Computed values

compound, symmetry, case, lab value, functional, remark, result
rhombohedral Y8C3N, R-3m, -, -, "a calculation of the electrons' pair interaction (RPA screening on LDA's bands, with Morel-Anderson retardation)", -, renormalised Coulomb pseudopotential (phonon energy 25 meV) 0.22
ZrPd2, Immm, -, -, r2SCAN+rVV10, -, mass density 9.93 g/cm³; signed distance to the hull of all other phases (positive above) 16 meV per atom; E_coh per atom 5.74 eV atom⁻¹; density of states at the Fermi level 0.54 per eV per atom
tetragonal PbVO3, -, -, "highest zone-centre phonon = 876 cm⁻¹ (powder, unpolarized Raman)", r2SCAN meta-GGA, without LO-TO splitting, top zone-centre optical mode 892 cm^-1
rhombohedral Sr2Rh3Zn(0001) slab, R-3m, -, -, r2SCAN meta-GGA, -, E_surf 1.02 J m⁻²
tetragonal CdBe4Te5, I-4m2, -, -, HSE06 hybrid DFT, -, formation energy -0.48 eV atom⁻¹
monoclinic Li4Ni3Ti5O16, Cm, -, -, r2SCAN+U, the magnetic order is undecided, largest site-resolved magnetic moment 1.65 μB; saturation magnetic polarisation Js 0.17 T; magnetic energy difference ΔE = E_other − EFM (lowest-energy other order) -1 meV per magnetic atom
Zr4InC2, Cmcm, (011) surface, -, r2SCAN meta-GGA, -, E_surf 1.86 J m⁻²
orthorhombic Ta6Mo5Ir, Immm, -, -, r2SCAN meta-GGA, -, volume 16.5 Å³ per atom
YB2C2, P4/mbm, -, -, r2SCAN meta-GGA, -, mass density 4.39 g/cm³; signed distance to the hull of all other phases (positive above) -48 meV per atom; E_coh per atom 6.88 eV atom⁻¹; density of states at the Fermi level 0.18 per eV per atom
triclinic Cu13Si2(2-10) slab, P-1, -, -, r2SCAN+rVV10, -, E_surf 1.71 J m⁻²
spinel cadmium manganite, -, -, -, Boltzmann equation in r2SCAN+U, -, off-diagonal share of the phonon thermal conductivity at room temperature in an r2SCAN+U BTE calculation 5.78 %; r2SCAN+U average phonon linewidth-to-frequency ratio at room temperature 1.9 %
tetragonal AgZn2AlS4, I-42m, "start: r²SCAN, carriers: electrons", -, G0W0 from r2SCAN, -, "smallest principal electron effective mass (G₀W₀) 0.21 m_0; me* (G0W0, heaviest direction) 0.22 m_0; assured m*_DOS,e (G₀W₀) 0.21 m_0; G0W0 Fermi surface complexity factor for electrons 1; assured electron Fermi-surface complexity factor Nv*K* at the G₀W₀ level 1"
orthorhombic Cd3MnTe4, Pmm2, -, -, Boltzmann equation in r2SCAN, without scattering by spins, "lattice thermal conductivity anisotropy ratio κ_max/κ_min at room temperature (BTE, r2SCAN) 1.13; lowest directional κL at room temperature (r2SCAN, phonon BTE) 4.56 W/(m K); r2SCAN BTE lattice thermal conductivity at room temperature, averaged over x, y and z 4.80 W/(m K); mean phonon thermal conductivity κph at room temperature and 50 nm grain size calculated with the r2SCAN functional 1.6 W/(m K)"
monoclinic Ca2BN, P21/c, temperature: 300, -, Boltzmann equation in the hybrid HSE06, "without scattering by electrons; metallic, and in good metals electrons carry most of the heat; the lattice part leaves out scattering by electrons, so may be too high", "average lattice thermal conductivity at room temperature (HSE06) 5.9 W/(m K); κL along the lowest-κ direction at room temperature (HSE06, BTE) 4.11 W/(m K); max-to-min anisotropy ratio of the phonon thermal conductivity at room temperature from HSE06 BTE calculations 2.17"
tetragonal V6AlGe, P4/mmm, -, -, r2SCAN meta-GGA, -, incompressibility 156 GPa
monoclinic Ba2Ge3O8, C2/m, -, -, r2SCAN meta-GGA, -, magnetization M 0.00 μ_B/atom
monoclinic CdZnAlSbTe2, Cm, -, -, DD-r2SCANH with spin-orbit coupling, -, calculated E_gap 1.88 eV
cubic SrSm2O4 (strontium samarium oxide), Fd-3m, -, -, r2SCAN meta-GGA, -, elastic shear modulus 39 GPa; Young's modulus (Y) 104 GPa
rhombohedral La2FeAlO6, R-3, temperature: 300, -, HSE06 hybrid DFT, -, "four-phonon scattering rate normalized to the total rate for heat-carrying phonons at room temperature (BTE at the HSE06 level) 17.6 %; mean free path above which phonons carry half of the heat at room temperature (Boltzmann transport, HSE06) 2.5 nm"
tetragonal YIn(PO4)2, I-4m2, -, -, an optimally tuned hybrid (PBE-based), -, tuned short-range Hartree–Fock exchange fraction 32.6 %; quadratic spread of the Wannier function used to tune the functional 0.87 Å²
rhombohedral SmAgO2, R-3m, -, -, "r2SCAN, harmonic", -, "r2SCAN wavenumber of the lowest Γ-point optical phonon (negative when imaginary) 81 cm^-1; r2SCAN maximum zone-center phonon frequency without the nonanalytic correction 600 cm^-1; lowest cell-doubling phonon frequency (r2SCAN, negative if imaginary) 13 cm^-1; softest unstable phonon frequency calculated with the r2SCAN functional (negative, or 0 if there is none) 0 cm^-1; ω_max (r2SCAN) 642 cm^-1; ⟨ωph⟩ (r2SCAN) 261 cm^-1"
monoclinic Cu2CdGeSeS3, Cm, -, -, r2SCAN meta-GGA, -, "e-ph coupling parameter for 0.1 doped holes per atom using the r²SCAN functional 0.26; ω_log (r2SCAN, 0.1 holes/atom) 13.4 meV; superconducting critical temperature Tc at a hole doping of 0.1 per atom (anisotropic theory, r2SCAN) 0.0 K; r2SCAN-calculated critical temperature for superconductivity at a hole doping level of 0.1 per atom 0.0 K"
Pt3Al, Pm-3m, (211) surface, -, r2SCAN meta-GGA, -, work function 5.00 eV
In4S3, Pnnm, "temperature: 600, carriers: holes, doping: 19", -, "AMSET, without screening, in r2SCAN with spin-orbit coupling", -, "μh (AMSET, 600 K) 19 cm2/V·s; Seebeck coefficient calculated with AMSET at 600 K and a hole concentration of 10¹⁹ cm⁻³ 297 uV/K; (S²σ)_max for hole doping (AMSET, T = 600 K) 3.6 μW/(cm K²)"